Simulation summary

| compound | space group | case | observed | method | result |
|---|---|---|---|---|---|
| cubic barium difluoride | Fm-3m, #225 | (111) in-plane biaxial strain of -2% | unstrained BaF2 (Fm-3m): thermal conductivity = 0.109 W/(cm K) (single crystal, 305 K); unstrained BaF2 (cubic, Fm-3m): thermal conductivity = 11.7 W/(m K) (286 K); unstrained BaF2 (fluorite, Fm-3m): thermal conductivity = 0.12 W/(cm K) (single crystal, 273 K) | GGA-PBEsol | lowest optical phonon at the zone centre (negative if imaginary) 182.6 cm⁻¹; mean lattice thermal conductivity at 300 K 8.218 W/(m K); lattice thermal conductivity across the c axis at 300 K 8.505 W/(m K); lattice thermal conductivity along the c axis at 300 K 7.644 W/(m K); mean lattice thermal conductivity at 300 K with a single isotope of each element 8.243 W/(m K) |
| PtCu₂Ti | Fm-3m, #225 | - | - | GGA-PBEsol | lowest optical phonon at the zone centre (negative if imaginary) 158.1 cm⁻¹ |
| L12 trinickel silicide | - | -1.6% strain applied along the [111] axis | - | GFN1-xTB (tight binding) | lowest optical phonon at the zone centre (negative if imaginary) -51.02 cm⁻¹ |
| dolomite (MgCaC₂O₆) | - | 3 GPa | MgCaC2O6 (R-3) at ambient pressure: thermal conductivity = 4.72 W/(m K) (polycrystal, 300 K, steady-state longitudinal heat flow); MgCaC2O6 (dolomite, R-3) at ambient pressure: thermal conductivity = 4.7 W/(m K) (single crystal, in the basal plane, 298 K), thermal conductivity = 4.3 W/(m K) (single crystal, along c, 298 K) | GGA-PBEsol | lowest optical phonon at the zone centre (negative if imaginary) 143.6 cm⁻¹; mean lattice thermal conductivity at 300 K 7.441 W/(m K); lattice thermal conductivity across the c axis at 300 K 7.920 W/(m K); lattice thermal conductivity along the c axis at 300 K 6.482 W/(m K); mean lattice thermal conductivity at 300 K with a single isotope of each element 7.484 W/(m K) |